Computed values

| crystal | symmetry | system | method | volume [Å³ per atom] | experiment |
|---|---|---|---|---|---|
| Li6CdIn5 | No. 156 | - | GGA-PBEsol | 18.9 | - |
| YLu3Ni4Sb4 | No. 215 | - | r²SCAN+rVV10 | 20.1 | - |
| PbSn3S4 | No. 166 | at 4.5 gigapascals | r²SCAN | 23.3 | - |
| Cd7Al | No. 123 | - | GGA-PBE | 21.5 | - |
| NaAu3Se2 | No. 164 | - | r²SCAN | 27.1 | - |
| HfZrNO | No. 160 | - | MACE-MPA-0 (machine-learned potential) | 12.3 | - |
| CoO | No. 131 | - | DFT-LDA | 8.9 | CoO (Fm-3m): volume = 9.68 Å³/atom (diffraction) |
| CoPdGe2 | No. 4 | -3% equibiaxial strain in (001) | SevenNet-l3i5 (machine-learned potential) | 14.5 | - |
| Zr4WC5 | R-3m | +1.2% uniaxial strain along [0001] | GGA-PBEsol | 12.2 | - |
| AgBSi | P63/mmc | at 7.5 GPa | PET-OMAD-S (machine-learned potential) | 13.0 | - |
| HfNbB2 | Pmn21 | - | PET-OMAD-S (machine-learned potential) | 11.9 | - |
| monoclinic TaTe2 | No. 12 | -3% axial strain in the [100] direction | PBE+D3(BJ) | 24.8 | unstrained TaTe2 (C2/m): volume = 26.32 Å³/atom (diffraction) |
| ZnSnO3 | No. 155 | at 7.5 gigapascals | rigid-ion Morse (force field) | 10.7 | - |
| TaGe2 | No. 139 | at 3 gigapascals | PET-OMAD-S (machine-learned potential) | 15.6 | TaGe2 (P6222) at ambient pressure: volume = 15.79 Å³/atom (diffraction) |
| Na2Cu2TeO6 | C2/m | - | PET-OMat-S (machine-learned potential) | 12.9 | volume = 12.23 Å³/atom (200 K, diffraction) |
| ordered Hf0.25Zr0.75Se2 | No. 47 | - | r²SCAN | 23.6 | - |
| CaAu2Cd | No. 225 | - | GGA-PBEsol | 20.3 | - |
| Sr4AlTaO8 | No. 12 | - | GGA-PBE | 14.0 | - |
| AgRu3Si2 | No. 191 | - | SevenNet-l3i5 (machine-learned potential) | 15.9 | - |
| SbBPAs | No. 160 | - | r²SCAN+rVV10 | 18.6 | - |
| AgAl5S8 | No. 216 | - | PBE+D3(BJ) | 18.2 | - |
| Pb2ZrTiO6 | Pmm2 | +0.5% biaxial strain in the (010) plane | DFT-LDA | 13.3 | - |
| Li4NiPdAs4 | No. 12 | +0.5% equibiaxial strain in (001) | PET-OMAD-S (machine-learned potential) | 17.2 | - |
| h-ScN | P63/mmc | - | GGA-PBE | 13.6 | ScN (Fm-3m): volume = 11.39 Å³/atom (diffraction) |